Q: What does HSE give for neutral Ga on the P site (next to 2 Al and 2 Ga) in monoclinic Ga<sub>5</sub>Al<sub>3</sub>P<sub>2</sub>As<sub>6</sub> (Pm) (32 atoms per supercell)?
A: The calculated widest gap near the Fermi level is 0.672 eV and the calculated gap between filled and empty levels is 0.000 eV.

Task: estimate the HSE12 result for orthorhombic Zr<sub>5</sub>TiZn<sub>6</sub> (010) (Cmmm) (film 6.9 angstroms in thickness) (remark: doubtful).
Answer: density of states within about 0.2 eV of the Fermi level 0.510 states/eV per atom

Q: What does HSE give for the (010) surface of SrS2 (C2/c) (11.2 Å film)?
A: The calculated band gap is 2.33 eV.
In experiments on SrS2 (C2/c), the band gap is 2.47 eV (nanostructure, diffuse reflectance).

Task: estimate the r²SCAN result for a neutral Zr-site vacancy (13-fold site) in monoclinic MgZr<sub>3</sub>Pt<sub>2</sub>PdIn<sub>2</sub> (Cm) (27 atoms per supercell).
Answer: mean outward shift of the defect site's first shell of neighbours -0.019 Å and largest shift of a host atom 0.714 Å

Q: What does B3PW91 give for a P dopant on an O site (3-fold site) in rhombohedral MgNi<sub>4</sub>O<sub>8</sub> (R-3m) (1-in-16 replacement) (remark: not the ground state)?
A: The calculated widest gap near the Fermi level is 1.072 eV, the calculated gap between filled and empty levels is 1.072 eV, the net spin moment of the cell is 4.993 μB and the largest spin moment on one atom is 1.696 μB.

Task: estimate the vdW-DF-cx result for Sn substituting for Sb in ScSbO4 (I41md) (1 in 4) (remark: doubtful: it includes the strain energy of another functional's geometry).
Answer: substitution energy 0.43 eV

Q: What does r²SCAN give for a Nb dopant on a Zr site in hexagonal ZrAuZn<sub>4</sub> (P6/mmm) (1-in-6 replacement)?
A: The density of states within about 0.4 eV of the Fermi level is 0.380 states/eV per atom.

Q: What does HSE give for a neutral O vacancy (site 2 of 4) in Ba2Ru3O10 (P-1) (30-atom cell, from the pure elements) (remark: doubtful: it includes the strain energy of another functional's geometry)?
A: The formation energy is -0.22 eV.

Q: What does BEEF-vdW give for the (010) surface of UCoGe (Pnma) (6.5 Å film) (remark: doubtful)?
A: The work function is 3.90 eV.

Q: What does HSE give for the (010) surface plane of orthorhombic SiS<sub>2</sub> (silicon disulfide) (Pna2<sub>1</sub>) (film 11.6 angstroms in thickness)?
A: The calculated smallest direct gap is 3.784 eV.

Task: estimate the PET-OMat-S (machine-learned potential) result for monoclinic InCuHfSeS<sub>2</sub> (P2<sub>1</sub>/m).
Answer: transverse speed of sound in a polycrystal 1.754 km/s and elastic Debye temperature 203.7 K

Task: estimate the HSE12s+SOC result for orthorhombic ScPtAl (001) (Pnma) (film 3.8 angstroms in thickness).
Answer: density of states within about 0.2 eV of the Fermi level 0.458 states/eV per atom

Task: estimate the HSE result for tetragonal Ti<sub>3</sub>Au<sub>4</sub>Al (100) (I4/mmm) (film 4.4 angstroms in thickness) (remark: doubtful: it includes the strain energy of another functional's geometry).
Answer: surface energy 1.38 J/m2

Q: What does r²SCAN+SOC give for Y6Te3Se2 (C2/m)?
A: The density of states within about 0.4 eV of the Fermi level is 0.571 states/eV per atom.

Task: estimate the HLE17 result for a neutral native H interstitial in trigonal NaAcFeH<sub>6</sub> (P3m1) (27 atoms per supercell).
Answer: net spin moment of the cell 1 μB and largest spin moment on one atom 0.668 μB

Q: What does rev-vdW-DF2 give for hexagonal BaAuP (P6<sub>3</sub>/mmc)?
A: The density of states within about 0.4 eV of the Fermi level is 0.172 states/eV per atom.

Q: What does r²SCAN+SOC give for orthorhombic Ca<sub>2</sub>IrPtSn<sub>4</sub> (Amm2)?
A: The density of states within about 0.4 eV of the Fermi level is 0.322 states/eV per atom.

Task: estimate the LDA result for cubic NiAsS (nickel sulfarsenide) (P2<sub>1</sub>3).
Answer: density of states within about 0.4 eV of the Fermi level 0.513 states/eV per atom

Q: What does r²SCAN give for a Si dopant on an Al site in tetragonal Fe<sub>7</sub>Al (I4/mmm) (1-in-4 replacement)?
A: The density of states within about 0.4 eV of the Fermi level is 0.564 states/eV per atom, the spin polarisation near the Fermi level is -40.79 %, the net spin moment of the cell is 70.36 μB and the largest spin moment on one atom is 2.696 μB.

Task: estimate the PET-OMat-S (machine-learned potential) result for neutral interstitial C in rhombohedral Pt<sub>6</sub>Zn<sub>8</sub>Al (R-3) (30-atom cell, μ<sub>i</sub> = μ<sub>i</sub>(pure element)).
Answer: formation energy 2.87 eV

Task: estimate the GGA-PBEsol result for orthorhombic MnCu<sub>3</sub>O<sub>4</sub> (Fmmm).
Answer: magnetic moment 0.43 μB/atom

Task: estimate the AM05 result for hexagonal CaY<sub>2</sub>Cu<sub>6</sub> (10-10) (P6/mmm) (film 6.3 angstroms in thickness).
Answer: calculated band gap 0.00 eV

Q: What does HSE give for a 2D sheet of rhombohedral InNbO<sub>3</sub> (R-3) (1L)?
A: The calculated band gap is 3.26 eV.

Q: What does r²SCAN give for a N dopant on an O site (next to 3 Cr and 1 Fe) in rhombohedral MgFeCr<sub>3</sub>AlO<sub>8</sub> (R3m) (1-in-16 replacement) (remark: not the ground state)?
A: The net spin moment of the cell is 27 μB.

Q: What does HSE give for Hg4BiS2Cl5 (P21) (remark: doubtful: it includes the strain energy of another functional's geometry)?
A: The formation energy is -0.65 eV/atom.

Task: estimate the r²SCAN result for a Pt dopant on a Pd site (next to 12 Pd) in rhombohedral WPd<sub>4</sub> (R-3m) (1-in-28 replacement).
Answer: lattice constant a 2.773 Å, lattice constant c 33.91 Å, mean distance from the doped site to its 12 nearest neighbours 2.782 Å and change in volume per atom 0.040 %

Q: What does HISS give for a 2D sheet of Co<sub>2</sub>TeO<sub>3</sub>Cl<sub>2</sub>?
A: The electron affinity is 4.76 eV.

Q: What does HSE give for Pb substituting for In in Ag2InAlTe4 (I-4) (1 in 5)?
A: The calculated widest gap near the Fermi level is 0.751 eV, the net spin moment of the cell is 1 μB and the largest spin moment on one atom is 0.144 μB.

Q: What does HSE give for tetragonal KTlCl<sub>4</sub> (I4<sub>1</sub>/a)?
A: The calculated smallest direct gap is 3.871 eV.

Task: estimate the DD-r²SCANH result for orthorhombic Ga<sub>3</sub>Al<sub>5</sub>P<sub>8</sub> (Amm2).
Answer: calculated widest gap near the Fermi level 2.472 eV and calculated gap between filled and empty levels 2.472 eV

Q: What does r²SCAN give for rhombohedral Cs<sub>3</sub>RbSc<sub>4</sub>S<sub>8</sub> (R3m)?
A: The electron effective mass is 0.66 m_e.

Task: estimate the HSE result for the (110) surface of NbFeIrAl (F-43m) (8.6 Å film).
Answer: magnetic moment 0.52 μB/atom